Calculated properties

According to PET-MAD-S 1.6 (machine-learned potential), a neutral missing Mg atom (VMg) in NaCl-type MgTe (Te-rich environment, 54 atoms per supercell) has an E<sub>form</sub> of 0.6 eV. According to PBEsol+U, a Ga atom occupying a Cd lattice site (GaCd) in CdCr<sub>2</sub>S<sub>4</sub> (I4<sub>1</sub>/amd) (site fraction 1/4) (remark: doubtful: the moment doesn't fit the electron count, so bands are partly filled on this k-mesh) has a net magnetic moment of the simulation cell (spin only) of 24.89 Bohr magnetons and a largest on-site spin moment of 3.311 Bohr magnetons. When AlAs (F-43m) is measured, the volume is 22.67 Å³/atom (diffraction). According to PBE+D3(BJ)-ATM, WZ AlAs has a V/N of 23 Å³ per atom. Experimentally, GeO2 (amorphous) has an optical gap of 5.6 eV (absorption edge, fused glass). At the HSE06@PBE level, α-cristobalite GeO2 (P41212) shows a computed bandgap of 4.9 eV. According to PBE+D3(BJ), a nanosheet of SnMoS<sub>4</sub> (Pmmn) (number of layers: 2) has a N(E) within ~0.2 eV of E<sub>F</sub> of 0.356 states/eV per atom. According to DFT (PBEsol), TaW<sub>2</sub>Mo<sub>2</sub>C<sub>5</sub> (P3m1) has a N(E) within ~0.4 eV of E<sub>F</sub> of 0.296 states/eV per atom. According to r2SCAN meta-GGA, a Cl atom occupying a Te lattice site (ClTe) in Mo<sub>2</sub>S<sub>2</sub>SeTe (P3m1) (site fraction 1/4) (remark: doubtful: it includes the strain energy of another functional's geometry) has a substitution energy E<sub>sub</sub> of -0.3 eV. At the PBE+D3(BJ) level, Sr<sub>2</sub>SeS (P4/mmm) shows a computed direct band gap of 2.326 eV.